With GGA-PBEsol, we obtain for rhombohedral MnInF3 [R3m] a mean electron mass of 0.42 electron masses.

With r²SCAN, we obtain for monoclinic HgAgSbS3 [Cc] a volume of 24.1 Å³ per atom.

Calculations on trigonal MoHfS2Te2 [P3m1] (ε_biax = -1.6% in the (0001) plane) with rev-vdW-DF2 yield a strain normal to the (0001) plane of 1.113 %.

With PBE+D3(BJ), we obtain for zinc-blende gallium(III) nitride [F-43m] (ε_biax = -0.75% in the (001) plane) a computed band gap of 1.59 eV. When unstrained GaN (cubic, F-43m) is measured, the band gap is 3.3 eV.

Calculations on tetragonal Nb3TaC2N2 [I4/mmm] (ε_biax = -1.5% in the (001) plane) with GGA-PBE yield a density of states within about 0.2 eV of the Fermi level of 0.399 states/eV per atom.

Calculations on bct silicon [I4/mmm] with HSEsol (remark: doubtful: the step to a band edge, which was taken from another method's bands, may not hold here) yield a computed smallest direct gap of 0.895 eV. In experiments on Si (phase not stated), the smallest direct gap is 3.4 eV (4 K).

Calculations on orthorhombic W2TaHfSi4 [Pmmm] with r²SCAN yield a computed band gap of 0.00 eV.

With HSE06@PBE, we obtain for monoclinic Ge8SSe7 [Pm] (ε_biax = +2.4% in the (001) plane) a computed band gap of 1.53 eV.

With r²SCAN, we obtain for TiMoCo6 [P-6m2] (-2.4% biaxial strain in the (0001) plane) a volume of 10.7 Å³ per atom.

Calculations on tetragonal ZrHfS4 [I4_1/a] with PET-OMAD-S (machine-learned potential) yield an energy of formation of -1.39 eV per atom.

Calculations on tetragonal nickel(II) oxide (NiO) [P4_2/mmc] ([100] axis strained uniaxially by -1%) with SevenNet-l3i5 (machine-learned potential) yield a volume of 11.3 Å³ per atom. Experimentally, unstrained NiO (Fm-3m) has a volume of 9.12 Å³/atom (diffraction).

Calculations on Cs2Pt3S2Se2 [Fmm2] (+2% biaxial strain in the (001) plane, other dimensions held) with GGA-PBE yield a hole mass (harmonic mean over directions) of 1.376 m_e, an energy relative to the unstrained cell of 6.311 meV/atom and a mean in-plane stress, positive in tension of 1.606 GPa.

With r²SCAN, we obtain for rhombohedral MoTi4C2N3 [R3m] a computed band gap of 0.00 eV.

With rSCAN, we obtain for rhombohedral ZrMgSb2 [R-3m] (in the MgZrBi2 lattice) a density of states within about 0.2 eV of the Fermi level of 0.293 states/eV per atom and a mean Fermi velocity of 5.489 10⁵ m/s.

Calculations on ZrTiTa2Si4 [Pmm2] with r²SCAN yield a density of 7.962 g/cm³, a mean distance to the nearest neighbour of 2.600 Å, a lattice constant a of 3.637 Å, a lattice constant b of 7.517 Å, a lattice constant c of 4.678 Å and a mean distance from the Ta site to its first shell of neighbours of 2.769 Å.

With r2SCAN+rVV10, we obtain for CdCl2-type NiCl2 [R-3m] a volume of 19.5 Å³ per atom. When it is measured, the volume is 20.31 Å³/atom (diffraction).